Computed values

rhombohedral RbAgBr₂ (R3̄m) by DFT (PBEsol) => volume 29.7 Å³ per atom
V2NbSb (Ama2) by LAK => density of states within about 0.2 eV of the Fermi level 0.476 states/eV per atom
orthorhombic MnPt₅ (Cmmm), (010) in-plane biaxial strain of -1% by hybrid DFT (HSE06) => calculated band gap 0.00 eV
Zn2TeSe (Cm) by Stillinger-Weber (force field) => transverse speed of sound in a polycrystal 1.527 km/s, elastic Debye temperature 160.4 K
monoclinic HgYOSe (C2) by DFT (r2SCAN) (remark: doubtful; without LO-TO splitting) => top optical phonon 534 cm⁻¹
Cr3N (P-6m2), on the lattice of Co3N by PBEsol+SOC => density of states within about 0.2 eV of the Fermi level 1.254 states/eV per atom
tetragonal TiPd₂Cd (P4/mmm) by PET-OMAD-S (machine-learned potential) (remark: doubtful: the cell is unstable against strain in DFT) => bulk modulus 130 GPa
rhombohedral ordered Mg₀.₅Zn₀.₅S₀.₂₅Se₀.₇₅ (R3m), fixed Cd₂Zn₂SSe₃ cell by DFT (r2SCAN) => mean distance to the nearest neighbour 2.508 Å, mean distance from the Mg site to its 4 nearest neighbours 2.565 Å
monoclinic Na₂LiLu₃S₆ (C2/m) by DFT (r2SCAN) => hole mass (harmonic mean over directions) 0.534 m_e, highest zone-centre vibration of the computed cell 293.5 cm⁻¹, energy of mixing from LiLuS2 and NaLuS2 in the R-3m structure 8.161 meV/atom
monoclinic MgTiO₃ (C2/m) by PET-MAD-S 1.6 (machine-learned potential) => volume 11.6 Å³ per atom [observed: MgTiO3 (R-3): volume = 10.25 Å³/atom (diffraction)]
orthorhombic Sr₂AgAuNi₂Si₄ (C222) by SevenNet-l3i5 (machine-learned potential) (remark: without LO-TO splitting) => top optical phonon 324 cm⁻¹
tetragonal Rb₂CrF₅ (P4/mmm), (001) in-plane biaxial strain of +4.5% by hybrid DFT (HSE06) => calculated band gap 5.23 eV
trigonal Pd₉CdIn₂ (P3̄m1) by HSE12 => calculated band gap 0.00 eV
orthorhombic Ba₄AsCl₅ (Immm) by DFT (PBEsol) => elastic Debye temperature 185.6 K
cubic ScNbCo₄ (F4̄3m), (110) in-plane biaxial strain of -1% by DFT (r2SCAN) (remark: without LO-TO splitting) => top optical phonon 351 cm⁻¹
orthorhombic PdSn₂ (Pnnm) by HISS+SOC => volume 22.1 Å³ per atom [observed: PdSn2 (I41/acd): volume = 21.37 Å³/atom (diffraction)]
hexagonal BaCdOS (P6₃mc) by SevenNet-l3i5 (machine-learned potential) => bulk modulus 50 GPa
monoclinic AlGeTe₃ (C2/m) by r2SCAN+rVV10 => density 5.360 g/cm³, mean distance to the nearest neighbour 2.592 Å, lattice constant a 6.925 Å, lattice constant b 12.00 Å, lattice constant c 7.543 Å, β of the conventional cell 107.6 °
cubic ZrN, -2.4% uniaxial deformation along [001] by revTPSS => density of states within about 0.2 eV of the Fermi level 0.323 states/eV per atom, mean Fermi velocity 10.30 10⁵ m/s, energy relative to the unstrained cell 13.52 meV/atom, uniaxial stress, positive in tension -15.15 GPa
RuRh2 (Immm) by hybrid DFT (HSE06) => density of states within about 0.2 eV of the Fermi level 0.669 states/eV per atom, mean Fermi velocity 6.417 10⁵ m/s
cubic BaSrCoNiO₆ (F4̄3m) by DFT (r2SCAN) (remark: doubtful; without LO-TO splitting) => top optical phonon 469 cm⁻¹
WAg2Cu (P4/mmm) by PET-OMat-S (machine-learned potential) (remark: without LO-TO splitting) => top optical phonon 189 cm⁻¹
orthorhombic HfIrCu (Cmcm) by r2SCAN+rVV10 => energy of formation -0.66 eV per atom
tetragonal InNbO₃ (P4mm) by SevenNet-0 (machine-learned potential) => volume 17.2 Å³ per atom
monoclinic SiGe₄C (Cm) by DFT (r2SCAN) => density 5.010 g/cm³, mean distance to the nearest neighbour 2.150 Å, lattice constant a 12.37 Å, lattice constant b 3.709 Å, lattice constant c 5.281 Å, β of the conventional cell 115.2 °
tetragonal CdSe (P4₂/mnm), under +1.2% shear between [110] and [001] by DFT (PBEsol) => energy relative to the unstrained cell 0.149 meV/atom, shear stress 0.135 GPa
hexagonal ordered Ge₀.₅Si₀.₅C (P6̄m2), +0.5% uniaxial deformation along [112̄0] by r2SCAN+D3(BJ) (remark: without LO-TO splitting) => top optical phonon 934 cm⁻¹
rhombohedral MgLa₂HfO₆ (R3) by DFT (PBEsol) => elastic constant C13 56.26 GPa, elastic constant C33 123.5 GPa, elastic constant C44 70.31 GPa, Poisson's ratio (Hill average) 0.280, longitudinal speed of sound in a polycrystal 5.077 km/s, transverse speed of sound in a polycrystal 2.805 km/s
Mg2Zn3O5 (I-4m2), at 3 GPa by PET-OMAD-S+D3(BJ) (machine-learned potential) => mean lattice thermal conductivity at 300 K 24.24 W/(m K), lattice thermal conductivity across the c axis at 300 K 29.18 W/(m K), mean lattice thermal conductivity at 300 K with a single isotope of each element 25.87 W/(m K)
tetragonal ScZrCoZn (P4mm) by DFT (r2SCAN) => net moment 0.20 μB per atom
tetragonal Nb₂ReZn (P4/mmm) by MS0 => density of states within about 0.2 eV of the Fermi level 0.642 states/eV per atom, mean Fermi velocity 3.912 10⁵ m/s
trigonal ordered Hf₀.₂Zr₀.₈S₀.₆Se₁.₄ (P3m1), +1% uniaxial deformation along [112̄0] by PBEsol0 => calculated band gap 1.60 eV